{"compound": "GeSi11", "space_group": "C2", "method": "PET-OMAD-S (machine-learned potential)", "average volume per atom [Å³ per atom]": 20.2}
{"compound": "MoSn2S6", "space_group": "R-3", "method": "DFT (LDA)", "average volume per atom [Å³ per atom]": 20.3}
{"compound": "Sr2ZnMoO6", "space_group": "Fm-3m", "system": "-1% uniaxial strain along [001]", "measured": "unstrained Sr2ZnMoO6 (I4/m): volume 12.46 Å³/atom (diffraction)", "method": "DFT (LDA)", "average volume per atom [Å³ per atom]": 11.8}
{"compound": "ordered Zr0.75Ti0.25N", "space_group": "R-3m", "method": "PET-OMat-S (machine-learned potential)", "average volume per atom [Å³ per atom]": 11.5}
{"compound": "TiAl3-type VPd3", "system": "(001) in-plane biaxial strain of -1.2%", "measured": "unstrained VPd3 (I4/mmm): volume 14.34 Å³/atom (diffraction)", "method": "DFT (PBEsol)", "average volume per atom [Å³ per atom]": 13.9}
{"compound": "ordered NbS0.75Se1.25", "space_group": "P3m1", "system": "(0001) in-plane biaxial strain of +1.5%", "method": "PBE+D3(BJ)", "average volume per atom [Å³ per atom]": 20.2}
{"compound": "ordered MgS0.5Te0.5", "space_group": "P-4m2", "method": "PET-OMat-S (machine-learned potential)", "average volume per atom [Å³ per atom]": 28.3}
{"compound": "Hf2S2SeTe", "space_group": "P3m1", "method": "vdW-DF", "average volume per atom [Å³ per atom]": 27.4}
{"compound": "spinel MgRh2O4", "space_group": "Fd-3m", "measured": "volume 11.08 Å³/atom (diffraction)", "method": "DFT (LDA)", "average volume per atom [Å³ per atom]": 10.8}
{"compound": "NiCu8Sb3", "space_group": "I-4m2", "system": "uniaxial strain ε = +1% along [001]", "method": "PET-MAD-S 1.6 (machine-learned potential)", "average volume per atom [Å³ per atom]": 14.2}
{"compound": "V3S4", "space_group": "P63/m", "measured": "volume 16.99 Å³/atom (295 K, diffraction)", "method": "CHGNet 0.3.0 (machine-learned potential)", "average volume per atom [Å³ per atom]": 16.6}
{"compound": "TiFe2Pd", "space_group": "P4mm", "method": "EAM (force field)", "remark": "doubtful: it relaxed to a cell whose proportions differ from the given one's by over 8%", "average volume per atom [Å³ per atom]": 13.7}
{"compound": "TaNiAl2", "space_group": "I-4m2", "system": "uniaxial strain ε = +3% along [110]", "method": "DFT (PBE)", "average volume per atom [Å³ per atom]": 15.0}
{"compound": "hcp Ni", "space_group": "P63/mmc", "system": "(11-20) in-plane biaxial strain of -2.4%", "measured": "unstrained Ni (Fm-3m): volume 10.94 Å³/atom (293 K, diffraction)", "method": "ADP (force field)", "average volume per atom [Å³ per atom]": 10.6}
{"compound": "Sb3O7F", "space_group": "Cmmm", "method": "DFT (PBE)", "average volume per atom [Å³ per atom]": 12.4}
{"compound": "PbZrO3", "space_group": "Amm2", "measured": "volume 14.36 Å³/atom (diffraction)", "method": "DFT (PBEsol)", "average volume per atom [Å³ per atom]": 14.5}
{"compound": "ZrTi2NbSi8", "space_group": "Amm2", "method": "PET-OMAD-S (machine-learned potential)", "average volume per atom [Å³ per atom]": 14.7}
{"compound": "HfTiMoN3", "space_group": "P3m1", "method": "WC", "average volume per atom [Å³ per atom]": 10.3}
{"compound": "GdCuSn", "space_group": "P63mc", "method": "DFT (PBE)", "average volume per atom [Å³ per atom]": 22.3}
{"compound": "Li2LaIn", "space_group": "Fm-3m", "method": "DFT (PBE)", "average volume per atom [Å³ per atom]": 22.6}
{"compound": "ordered Hg0.25Zn0.75Te", "space_group": "Cm", "method": "DFT (PBEsol)", "average volume per atom [Å³ per atom]": 29.3}
{"compound": "NbS", "space_group": "F-43m", "measured": "NbS (P-6m2): volume 15.55 Å³/atom (diffraction)", "method": "GFN1-xTB (tight binding)", "average volume per atom [Å³ per atom]": 22.4}
{"compound": "YFe5", "space_group": "P6/mmm", "measured": "volume 13.90 Å³/atom (diffraction)", "method": "DFT (PBEsol)", "average volume per atom [Å³ per atom]": 13.4}
{"compound": "Sr2CaHf2O7", "space_group": "I4mm", "system": "under 3 GPa", "method": "PET-MAD-S 1.6 (machine-learned potential)", "average volume per atom [Å³ per atom]": 14.1}
{"compound": "Zn3InAlO6", "space_group": "R3m", "system": "+2% biaxial strain in the (0001) plane", "method": "DFT (PBE)", "average volume per atom [Å³ per atom]": 12.2}
{"compound": "SnHf2N4", "space_group": "Imma", "method": "PET-MAD-S 1.6 (machine-learned potential)", "average volume per atom [Å³ per atom]": 13.1}
{"compound": "Pb2HgH6", "space_group": "I4/mmm", "method": "DFT (r2SCAN)", "average volume per atom [Å³ per atom]": 12.6}
{"compound": "TiTaNbN3", "space_group": "Imm2", "method": "DFT (PBE)", "average volume per atom [Å³ per atom]": 10.4}
{"compound": "ZnSiP2", "space_group": "Fdd2", "method": "revPBE", "average volume per atom [Å³ per atom]": 20.0}
{"compound": "Mn4GaAlC2", "space_group": "P-6m2", "method": "DFT (PBEsol)", "average volume per atom [Å³ per atom]": 10.6}
{"compound": "ordered PbS0.25Se0.75", "space_group": "I4/mmm", "system": "uniaxial strain ε = +0.75% along [001]", "method": "DFT (PBEsol)", "average volume per atom [Å³ per atom]": 27.9}
{"compound": "SiO2", "space_group": "P6322", "measured": "SiO2 (P3121): volume 12.58 Å³/atom (diffraction)", "method": "DFT (LDA)", "average volume per atom [Å³ per atom]": 14.7}